DFT results

Compound, Space group, Case, Functional, Remark, Result, measured
Ge3SiTe4, Pmn21, -, "the study of doping limits (r2SCAN+rVV10, against HSE06's band edges)", -, n-type dopability limit below the conduction-band minimum (CBM) 0.84 eV; p-type doping limit relative to the valence band maximum -0.19 eV, -
WMo, "Fd-3m, No. 227", Si_i, r²SCAN, sensitive to the k-mesh, Si binding energy (one added atom) -6.19 eV, -
HgCd2Se3, "Cc, No. 9", -, G0W0@r2SCAN (with r2SCAN's spin-orbit coupling added), -, "calculated spin-orbit-corrected G0W0 minimum direct gap 0.78 eV; calculated Eg,dir − Eg (G0W0+SOC) 0.00 eV", -
Ti3Si, "P63/mmc, No. 194", dilute Rh solute, r²SCAN, -, ΔH_sol(Rh) -1.33 eV; heat of solution of rhodium at its solubility limit 0.67 eV; relaxation volume of the Rh solute 1.5 Å3, -
KNa2CuO2, "I4mm, No. 107", (110)-oriented surface, r²SCAN, may be polar, γ_surf 0.91 J/m2, -
CuZr12Sn3O32, "I-43m, No. 217", -, HSE, -, calculated band gap 2.08 eV, -
Ba2MgZr3O9, "P4/mmm, No. 123", (001)-oriented surface, r2SCAN+rVV10, the crystal distorts in a learned potential, electron affinity at the semilocal level 3.16 eV; semilocal ionisation potential IP = E_vac − EV 6.40 eV, -
MgNi2Si2, "I4/mmm, No. 139", -, r²SCAN, -, heat of formation -0.40 eV per atom, -
NdNiRu, Imma, (001) surface, r²SCAN, -, γ_surf 1.60 J/m2, -
Ta3Te, "P4/nmm, No. 129", -, rev-vdW-DF2, -, calculated density 13.49 g/cm^3; energy relative to competing phases -1 meV atom⁻¹; electronic DOS g(EF) 0.67 per eV per atom, -
MgCoNi, "Cmcm, No. 63", -, r²SCAN, -, cell volume per atom 13.1 Å3/atom, -
Rb2Zn2O3, C2/m, -, r²SCAN, -, net magnetic moment μ 0.00 μB per atom, -
In4SnSe8, R3m, -, a fit to the RPA's screening (on r2SCAN's bands), -, range-separation parameter of the model dielectric function 1.21 Å⁻¹, -
Bi2O2Se, I4/mmm, -, r2SCAN+rVV10, -, heat of formation -1.11 eV per atom, "formation enthalpy = -438 kJ/mol (give or take 0.035, at 298 K, from decomposition pressures)"
Hg5Te4S, "I-4, No. 82", -, r2SCAN+rVV10, -, cell volume per atom 32.7 Å3/atom, -
SrMg6Ga2, C2/m, -, r²SCAN, -, incompressibility 37 GPa, -